First-principles data

TiW7 in No. 65 / DFT-r2SCAN / volume: 15.9 Å³ per atom
beta-quartz GeO2 in P6222, at 6 GPa / SevenNet-0+D3(BJ) (machine-learned potential) / volume: 15.4 Å³ per atom; vs experiment: GeO2 (P42/mnm) at ambient pressure: volume 9.20 Å³/atom (diffraction)
ordered LiCl0.75Br0.25 in No. 166 / DFT-PBE / volume: 18.1 Å³ per atom
HfZr2O6 in No. 5, -2.4% strain applied along the [100] axis / DFT-PBE / volume: 25.2 Å³ per atom
Mn3Fe3Ge2 in No. 187, -4.5% strain applied along the [0001] axis / DFT-PBEsol / volume: 11.3 Å³ per atom
rhombohedral Sb in R-3m / PET-MAD-S 1.6 (machine-learned potential) / volume: 31.7 Å³ per atom; vs experiment: volume 30.21 Å³/atom (299 K, diffraction)
YScAlN3 in Imm2, +3.6% biaxial strain in the (001) plane / DFT-r2SCAN / volume: 12.3 Å³ per atom
Pt3Pd in No. 65, -0.5% strain applied along the [100] axis / CHGNet 0.3.0 (machine-learned potential) / volume: 15.6 Å³ per atom
In5Al3N8 in C2/m, C2/m order with 50% unlike pairs / DFT-r2SCAN / volume: 11.0 Å³ per atom
NiTl2O4 in No. 62 / PBE+U / volume: 15.3 Å³ per atom
WAl5 in No. 182, +0.8% strain applied along the [0001] axis / DFT-r2SCAN / volume: 15.2 Å³ per atom
zinc-blende boron phosphide / PET-OMat-S (machine-learned potential) / volume: 11.7 Å³ per atom; vs experiment: volume 11.68 Å³/atom (diffraction)
ordered CoSn0.5Si0.5 in No. 44, (100) in-plane biaxial strain of -3% / DFT-PBE / volume: 14.3 Å³ per atom
ordered NiGe0.25Si0.75 in No. 146, (0001) in-plane biaxial strain of +0.5% / PET-OMat-S (machine-learned potential) / volume: 11.9 Å³ per atom
rock-salt sodium chloride / DFT-PBEsol / volume: 22.0 Å³ per atom; vs experiment: volume 22.42 Å³/atom (295 K, diffraction)
B7P3Sb4 in No. 160 / PET-MAD-S 1.6+D3(BJ) (machine-learned potential) / volume: 15.0 Å³ per atom